| Formula | Symmetry | Case | Theory | Remark | Result | lab value |
|---|---|---|---|---|---|---|
| Ba2CdIn | Immm | - | PET-MAD-S 1.6 (machine-learned potential) | - | volume 38 Å³ per atom | - |
| PrPdSn | P-62m | - | r2SCAN | - | net moment 0.7 μB per atom | - |
| Rh3NiGa2 | P-3m1 | - | HSE06 | - | density of states within about 0.2 eV of the Fermi level 0.181 states/eV per atom; spin polarisation near the Fermi level -15.19 %; largest spin moment on one atom 1.384 μB | - |
| TaNiCo4 | F-43m | - | HSE06 | - | theoretical band gap 0.0 eV | - |
| Mg2TaN3 | C2/c | - | mTASK | - | hole mass (harmonic mean over directions) 0.586 m_e | - |
| Ta3Sn | P4/mmm | - | PBEsol | - | density of states within about 0.2 eV of the Fermi level 0.812 states/eV per atom; mean Fermi velocity 3.167 10⁵ m/s; Drude plasma energy (mean over directions) 3.900 eV; Drude plasma energy (in the basal plane) 3.492 eV; Drude plasma energy (along c) 4.609 eV; resistivity times mean free path, ρλ (mean over directions) 11.71 10⁻¹⁶ Ω m² | - |
| AsSBr | P2_1/m | - | rVV10 | without LO-TO splitting | top optical phonon 310 cm⁻¹ | - |
| As3AlN4 | R3m | - | HISS | doubtful: it relaxed to a cell whose proportions differ from the given one's by over 8% | volume 17 Å³ per atom | - |
| CsPbBiBr6 | P312 | - | r2SCAN | - | volume 45 Å³ per atom | - |
| Zn3Al2Te6 | R3 | - | LDA | - | theoretical band gap 1.6 eV | - |
| 4H-Ag | P63/mmc | -2.4% uniaxial strain along [11-20] | TM | - | density of states within about 0.2 eV of the Fermi level 0.275 states/eV per atom; mean Fermi velocity 13.48 10⁵ m/s; uniaxial stress, positive in tension -2.849 GPa | - |
| NbAgGa2 | P4/mmm | - | SCAN | - | energy of formation -0.2 eV per atom | - |
| NiZrF6 | Fm-3m | -1.5% biaxial strain in the (001) plane | PET-OMat-S (machine-learned potential) | - | lowest optical phonon at the zone centre (negative if imaginary) -66.70 cm⁻¹ | - |
| Ge3SeS5 | R3 | - | SCAN+rVV10 | - | hole mass (harmonic mean over directions) 0.482 m_e | - |
| ordered Ga0.8In0.2N | Immm | - | PBEsol | - | theoretical band gap 0.4 eV | Ga0.8In0.2N (alloy, P63mc): band gap = 2.58 eV (film, 51 nm, band-edge photoluminescence peak) |
| Ta4ZrNbW2Co4 | Amm2 | -0.75% biaxial strain in the (001) plane | HSE06 | - | density of states within about 0.4 eV of the Fermi level 0.639 states/eV per atom; energy relative to the unstrained cell 1.242 meV/atom; mean in-plane stress, positive in tension -1.917 GPa | - |
| ordered ZnSn0.5Ge0.5O3 | R3 | - | HSE06 | - | theoretical band gap 3.8 eV | - |
| Pt6GaGe | I-42m | - | r2SCAN | - | density of states within about 0.2 eV of the Fermi level 0.525 states/eV per atom | - |
| Ti3Cu | P4/mmm | - | PBEsol | - | elastic constant C33 169.8 GPa; elastic constant C44 82.00 GPa; Poisson's ratio (Hill average) 0.313; longitudinal speed of sound in a polycrystal 5.965 km/s; transverse speed of sound in a polycrystal 3.113 km/s; elastic Debye temperature 418.6 K | - |
| Sr2SbSnAs | P2_1/m | - | r2SCAN | - | lattice constant a 7.125 Å; lattice constant b 4.514 Å; lattice constant c 11.29 Å; density 4.700 g/cm³; mean distance to the nearest neighbour 2.890 Å; β of the conventional cell 107.3 ° | - |
| ordered Cs0.5Rb1.5Te | P-4m2 | - | r²SCAN+D3(BJ) | doubtful: it includes the strain energy of another functional's geometry | energy of formation -1.2 eV per atom | - |
| ZnAg | P4/nmm | - | PET-MAD-S 1.6 (machine-learned potential) | - | energy of formation 0.0 eV per atom | ZnAg (β-brass (B2), Pm-3m): formation enthalpy = -0.0325 eV/atom (298 K) |
| TiHfSb | I4/mmm | on the lattice of TiTaSb | PET-MAD-S 1.6 (machine-learned potential) | without LO-TO splitting | top optical phonon 240 cm⁻¹ | - |
| TlGaSSe | R3m | - | r²SCAN+D3(BJ) | - | energy of formation -0.5 eV per atom | - |